Simulation summary

Ag1 Al1 Mg1 Se3 (Cm), -2% uniaxial strain parallel to [010] / r²SCAN / direction-averaged hole mass mh (harmonic mean): 0.924 m_0 / strain energy: 1.823 meV per atom / axial stress under uniaxial loading (tensile positive): -1.157 GPa
Au1 F6 Ta1 (P4₂/mcm) / SG4 (remark: doubtful) / direction-averaged hole mass mh (harmonic mean): 2.319 m_0
Be3 Hg1 S7 Zn3 (R3m) / GGA-PBEsol / direction-averaged hole mass mh (harmonic mean): 0.723 m_0
C₁₀H₂₂ (P1̄) / SOGGA / direction-averaged hole mass mh (harmonic mean): 2.417 m_0
Cs1 H5 K1 N1 (Cm) / HSE06 (remark: doubtful) / direction-averaged hole mass mh (harmonic mean): 7.022 m_0
O7 Sn2 Ta2 (C2/m), +3% (001) biaxial strain / GGA-PBEsol / direction-averaged hole mass mh (harmonic mean): 0.962 m_0 / strain energy: 11.71 meV per atom / mean biaxial stress (tension positive): 4.552 GPa
F3 Ge3 N1 O4 (R3) / r2SCAN+rVV10 / direction-averaged hole mass mh (harmonic mean): 3.713 m_0
Sr4TaNbN2O6 (Amm2) / GGA-PBEsol (remark: doubtful) / direction-averaged hole mass mh (harmonic mean): 0.469 m_0
Cd1 Hg1 P4 Si2 (I4̄), using the MgHgSi₂P₄ cell parameters / GGA-PBEsol / direction-averaged hole mass mh (harmonic mean): 0.243 m_0
zincblende Si₀.₅Ge₀.₅ / LDA / direction-averaged hole mass mh (harmonic mean): 0.147 m_0
Cu1 Mn1 O2 (P1̄), +1% uniaxial strain parallel to [100] / vdW-DF2 / direction-averaged hole mass mh (harmonic mean): 1.841 m_0 / highest spin magnetic moment among all atomic sites: 3.491 Bohr magnetons [experiment: unstrained Cu1 Mn1 O2 (triclinic, magnetically ordered, P-1): ordered moment = 3.05 μB (powder, for Mn, earlier neutron diffraction)]
monoclinic CdSiO₃ / GGA-PBEsol (remark: doubtful) / direction-averaged hole mass mh (harmonic mean): 3.809 m_0